DFT results

- In2PN (space group P3m1): r2SCAN meta-GGA calculated bandgap energy 0.00 eV
- Ga (space group Cmce): GGA-PBE lowest zone-center optical phonon frequency (negative if imaginary) 66.52 1/cm
- wurtzite GaN, +2% uniaxial deformation along [1-100]: GGA-PBE (remark: without LO-TO splitting) highest-frequency Γ mode without LO–TO splitting 648 1/cm; vs experimental value: unstrained GaN (P63mc): highest zone-centre phonon = 692 cm⁻¹ (300 K, inelastic x-ray scattering)
- PtPdNi2 (space group I4/mmm): SevenNet-0 (machine-learned potential) lowest zone-center optical phonon frequency (negative if imaginary) 108.4 1/cm
- GaBSb2 (space group R3m): GGA-PBE mean atomic volume 23.9 Å^3/atom
- HfZrSn2S8 (space group C2/m): GGA-PBEsol calculated bandgap energy 0.29 eV
- K2SnCl6 (space group P21/c), +2.4% biaxial strain in the (010) plane, other dimensions held: GGA-PBEsol CBM effective mass 0.83 mₑ
- GaAlPSb (space group P3m1): GGA-PBE isotropic shear modulus μ (Hill approximation) 36.16 GPa, Hill Young's modulus EH 90.37 GPa, stiffness matrix element C11 114.5 GPa, stiffness matrix element C12 38.10 GPa, stiffness matrix element C13 26.22 GPa